First-principles data

With HSE06, we obtain for Ta2O5 (Pmmn) (+0.75% biaxial strain in the (001) plane) a calculated direct gap E_g,dir of 4.198 eV. In experiments on unstrained Ta2O5 (Amm2), the band gap is 4.0 eV (powder, diffuse reflectance).

Calculations on PdSSe (P2₁/c) (-2.4% biaxial strain in the (010) plane) with PBE yield a calculated direct gap E_g,dir of 0.791 eV. Measurements on unstrained PdSSe (alloy, Pbca) find a band gap of 0.65 eV.

Calculations on BrLaS₄Sc₂ (P4/mmm) (+4.5% shear strain between [001] and [100]) with HSE06 yield a calculated direct gap E_g,dir of 1.522 eV.

With PBE0@PBE, we obtain for ordered Ga₀.₅Al₀.₅As (Cm) a calculated direct gap E_g,dir of 2.301 eV.

Calculations on AlN₆Sc₃Y₂ (Cm) with SCAN yield a calculated direct gap E_g,dir of 1.131 eV.

Calculations on Ca5ZnO6 (P2/m) with HSE06@PBE yield a calculated direct gap E_g,dir of 4.970 eV.

With HSE06, we obtain for PSi (C2/m) (on the lattice of GeP) a calculated direct gap E_g,dir of 1.230 eV. In experiments on unstrained PSi (Cmc21), the band gap is 1.71 eV.

With GW (G0W0 from PBE), we obtain for AlAs₂Ga₂Sb (Cm) (-2.25% uniaxial strain along [001]) a calculated direct gap E_g,dir of 1.136 eV.

Calculations on InAlSb2 (P3m1) (+3.6% shear strain between [11-20] and [0001]) with HSE06@PBE yield a calculated direct gap E_g,dir of 1.038 eV.

With HSE06@PBE, we obtain for rock-salt OZn (+4.5% biaxial strain in the (001) plane, other dimensions held) a calculated direct gap E_g,dir of 2.613 eV. As measured, unstrained OZn (wurtzite, P63mc) has a band gap of 3.37 eV (bulk).

With LDA, we obtain for ordered W₀.₅Mo₀.₅Te₂ (P6̄m2) (+1.5% biaxial strain in the (0001) plane) a calculated direct gap E_g,dir of 0.811 eV.

Calculations on CdHgSeTe (Pmm2) with HSE06 yield a calculated direct gap E_g,dir of 0.492 eV.

Calculations on GeHf₂O₈Si (Cmm2) (+1.8% shear strain between [001] and [100]) with PBE yield a calculated direct gap E_g,dir of 2.852 eV.

With PW91, we obtain for ordered CdTe₀.₇₅Se₀.₂₅ (P4̄3m) (+3% biaxial strain in the (111) plane) a calculated direct gap E_g,dir of 0.454 eV.

With HSEsol, we obtain for HfO₉Pb₃Ti₂ (Pmm2) a calculated direct gap E_g,dir of 3.562 eV.

Calculations on ordered Sc₀.₇₅Al₀.₂₅N (C2/m) with HSE06 yield a calculated direct gap E_g,dir of 1.358 eV.